formula & space group & system & functional & remark & highest Γ-point phonon frequency [cm⁻¹] & experiment \\
\hline
CsLaO2 & P6_3/mmc & - & GGA-PBEsol & without LO-TO splitting & 422 & - \\
CoNZn3 & P4/mmm & - & r²SCAN & without LO-TO splitting & 733 & - \\
AuBaGe3 & I4mm & - & MACE-MPA-0 (machine-learned potential) & without LO-TO splitting & 170 & - \\
Ti2Cu4Ni2B & I4/mmm & - & SevenNet-l3i5 (machine-learned potential) & without LO-TO splitting & 588 & - \\
HI2K & R-3m & - & optPBE-vdW & without LO-TO splitting & 711 & - \\
pyrite-type silica & - & at 1.5 GPa & PET-OMAD-S (machine-learned potential) & without LO-TO splitting & 810 & SiO2 (P42/mnm) at ambient pressure: highest zone-centre phonon = 966.2 cm⁻¹ (Raman) \\
PdSbZr6 & Pm-3 & - & MACE-MPA-0 (machine-learned potential) & without LO-TO splitting & 164 & - \\
In2SbTe & P4/mmm & - & r²SCAN & without LO-TO splitting & 134 & - \\
ordered Ti0.5Hf0.5O2 & I4_1/a & - & DFT-LDA & without LO-TO splitting & 788 & - \\
AsBSi2 & I-42d & - & r²SCAN & without LO-TO splitting & 754 & - \\
HfMo3N4 & I4/mmm & - & MACE-MPA-0 (machine-learned potential) & without LO-TO splitting & 444 & - \\
Ba2H2Se & I4/mmm & +1% biaxial strain in the (100) plane & HISS & without LO-TO splitting & 869 & - \\
B19 AuTi & Pmma & +1% biaxial strain in the (001) plane & r²SCAN & without LO-TO splitting & 210 & - \\
SbSeCl & P21/m & on the lattice of AsSeCl & SevenNet-0+D3(BJ) (machine-learned potential) & doubtful: it relaxed to a cell whose proportions differ from the given one's by over 8%; without LO-TO splitting & 234 & - \\
AuSbF6 & R-3 & - & HISS & without LO-TO splitting & 663 & - \\
F6HgRh & R-3 & - & SevenNet-l3i5 (machine-learned potential) & without LO-TO splitting & 548 & - \\